Simulation summary

When sinoite (disilicon dinitride oxide) is calculated with PBE+D3(BJ), the calculated direct gap Eg,dir is 5.315 eV. When alpha-cristobalite SiO2 (P41212) is calculated with MS2, the calculated direct gap Eg,dir is 6.126 eV. As measured, SiO2 (P42/mnm) has an optical gap of 8.75 eV (single crystal, 290 K, optical absorption threshold). We ran DFT (PBEsol) on aluminium arsenide (Pa-3, no. 205) and found that its calculated direct gap Eg,dir is 0.337 eV. When AlAs (zincblende, F-43m) is measured, the smallest direct gap is 3.03 eV (300 K, excitonic gap, high impurity content, photoluminescence). We ran DFT (PBE) on a 2D form of WMo2Re2S10 (Cm, no. 8) (number of layers: 1) and found that its calculated direct gap Eg,dir is 0.556 eV. When caesium triiodide (001) (Pnma, no. 62) (10.5 Å thick film) is calculated with DFT (PBE), the calculated direct gap Eg,dir is 1.921 eV. When bulk CsI3 (Pnma) is measured, the band gap is 1.79 eV (single crystal). When Sc3C2F (P-3m1, no. 164) is calculated with DFT (PBEsol), the calculated direct gap Eg,dir is 0.337 eV. When the (11-20) surface of CdZnTe2 (P3m1) (13.3 Å film) is calculated with PBE0@PBE, the calculated direct gap Eg,dir is 2.856 eV. We ran HSE06@PBE on a 2D form of GaAlTe2 (P3m1, no. 156) (2-layer) and found that its calculated direct gap Eg,dir is 2.472 eV. We ran BLYP on hafnium(IV) silicate (Cmmm, no. 65) and found that its calculated direct gap Eg,dir is 1.917 eV. When GeSi3 (11-20) (R3m, no. 160) (hydrogen-terminated film, 9.7 Å thick) is calculated with HSE06@PBE, the calculated direct gap Eg,dir is 1.652 eV. When RbKCl2 (P4/mmm, no. 123) is calculated with PW91, the calculated direct gap Eg,dir is 5.409 eV. When zinc-blende SiGe (110) (hydrogen-terminated film, 3.9 Å thick) is calculated with r2SCAN meta-GGA, the calculated direct gap Eg,dir is 2.435 eV. When Mg4SSe3 (P-6m2, no. 187) is calculated with HSE06@PBE, the calculated direct gap Eg,dir is 3.154 eV. When Al5PAs4 (100) (I-4, no. 82) (4.5 Å thick film) is calculated with DFT (PBEsol), the calculated direct gap Eg,dir is 0.742 eV. When Hf3ZrS4Se4 (P3m1, no. 156) is calculated with GLLB-SC, the calculated direct gap Eg,dir is 1.365 eV. When t-zirconium(IV) oxide is calculated with GLLB-SC, the calculated direct gap Eg,dir is 7.259 eV. Experimentally, ZrO2 (tetragonal, P42/nmc) has a smallest direct gap of 5.87 eV (film, nanostructure, 5 nm layers in Al2O3 nanolaminate, Al2O3 absorption subtracted, optical transmission and reflection).